Computed values

Formula	Space group	System	experimental value	Functional	Remark	Result
InGa2AsSb2	P3m1, trigonal	-	-	LDA	-	electronic DOS in a window of about ±0.2 eV centered on the Fermi energy 0.085 states/eV per atom
NbMo4Pt2Ru	P-4m2, tetragonal	-	-	MACE-MPA-0 (machine-learned potential)	-	min. optical phonon freq. at Γ (imag. as negative) 59.35 cm-1
Y6Hg2AlIn3	I4mm, tetragonal	-	-	r2SCAN	-	atomic volume 25.7 A^3/atom
Zr2Mo2C3	R-3m, rhombohedral	-	-	HSE06	-	atomic volume 12.5 A^3/atom
GeSi7	P-4m2, tetragonal	+1.5% biaxial strain parallel to (001)	-	PBEsol	-	atomic volume 20.7 A^3/atom
Cr3Si	Fm-3m, cubic	-0.8% uniaxial deformation along [001]	-	SevenNet-0 (machine-learned potential)	-	min. optical phonon freq. at Γ (imag. as negative) 64.30 cm-1
Ca3PbS4	P4/mmm, tetragonal	-	-	LDA	-	CBM effective mass 0.16 m0
CsAsS2	R-3m, rhombohedral	-	-	r2SCAN	-	formation energy from the elements -0.55 eV atom⁻¹
CaBi2SnO6	R3	-	-	HSE12	without LO-TO splitting	maximum zone-center phonon frequency (no LO-TO splitting) 649 cm-1
AsSeCl	C2/m, monoclinic	-	-	r²SCAN+D3(BJ)	-	bulk modulus B 25 GPa
SrAg2Ga2	I4/mmm, tetragonal	-	-	PBEsol	-	bulk modulus B 64 GPa
NiSe2	P-3m1, trigonal	-	NiSe2 (Pa-3): volume = 17.67 Å³/atom (diffraction)	LDA	-	atomic volume 16.7 A^3/atom
Al3P2Sb	P3m1	-0.8% uniaxial strain along [11-20]	-	r2SCAN	without LO-TO splitting	maximum zone-center phonon frequency (no LO-TO splitting) 442 cm-1
SrSnSO6	P312, trigonal	-	-	vdW-DF2	-	formation energy from the elements -1.68 eV atom⁻¹
WPt5	P-62m, hexagonal	+2% uniaxial deformation along [1-100]	-	LDA	-	electronic DOS in a window of about ±0.2 eV centered on the Fermi energy 1.095 states/eV per atom
Zr4GaSi	I422, tetragonal	-	-	MACE-MPA-0 (machine-learned potential)	-	atomic volume 19.8 A^3/atom
Mg2Sc2Au2AgZn	P-4m2	-	-	mBEEF	-	atomic volume 18.2 A^3/atom
KNaTl2Cl4	P2/m, monoclinic	-	-	PBEsol	-	aggregate shear-wave velocity VS 1.463 km s⁻¹; Debye temperature (elastic) 158.6 K
AuInTeSe	P1, triclinic	-	-	PBEsol	-	atomic volume 27.6 A^3/atom
CdCu2SnTe3Se	Cm, monoclinic	-	-	r2SCAN	doubtful: the gap is so narrow that the bands may be crossed or inverted	calculated energy band gap 0.10 eV
Sb4Al4P3As5	Cm, monoclinic	-	-	r2SCAN	-	formation energy from the elements -0.17 eV atom⁻¹
LaLuCu2O2S2	P4mm, tetragonal	-	-	HSE06	-	min. optical phonon freq. at Γ (imag. as negative) 44.87 cm-1
rhombohedral BaTiO3	R3m, rhombohedral	-	highest zone-centre phonon = 522 cm⁻¹ (single crystal, Raman scattering)	r2SCAN	without LO-TO splitting	maximum zone-center phonon frequency (no LO-TO splitting) 525 cm-1
MgTi2Ir3	P4/mmm, tetragonal	-	-	PBEsol+DMFT	-	maximum dynamically screened moment of a d shell in the paramagnetic state 0.108 μ_B; largest equal-time local magnetic moment of any d shell 1.551 μ_B; quasiparticle mass enhancement 1/Z 1.077
Nb2PdSi2	Immm	-	-	HSE03	-	atomic volume 15.1 A^3/atom
Mg3ZnSe4	R-3m, rhombohedral	-	-	PBEsol	-	atomic volume 19.7 A^3/atom
Al3PAs2	P63mc, hexagonal	-	-	r2SCAN	-	ρ 3.280 g cm⁻³; average distance from each atom to its closest neighbor 2.415 angstrom; a 3.958 angstrom; c-axis lattice parameter 19.53 angstrom; avg. NN distance at the Al site (4 neighbors) 2.430 angstrom
InGa7Se6S2	P3m1, trigonal	-2% uniaxial deformation along [11-20]	-	rVV10	-	elastic strain energy 2.531 meV atom⁻¹; uniaxial stress σ (positive in tension) -1.633 GPa
Gd3GaO	Pm-3m, cubic	-	-	HSE06	not the ground state	atomic volume 21.8 A^3/atom
K2RuO2Cl4	I4/mmm	-	-	r²SCAN+D3(BJ)	-	formation energy from the elements -1.45 eV atom⁻¹
Hf2Ti2C	P-3m1, trigonal	-	-	HSE06	-	min. optical phonon freq. at Γ (imag. as negative) 88.84 cm-1
Ba2ZnO2Br2	C2/m, monoclinic	-	-	r2SCAN	-	ρ 5.036 g cm⁻³; average distance from each atom to its closest neighbor 2.448 angstrom; a 11.84 angstrom; b-axis lattice constant 4.251 angstrom; c-axis lattice parameter 8.202 angstrom; ∠(a, c) of the conventional cell 121.8 °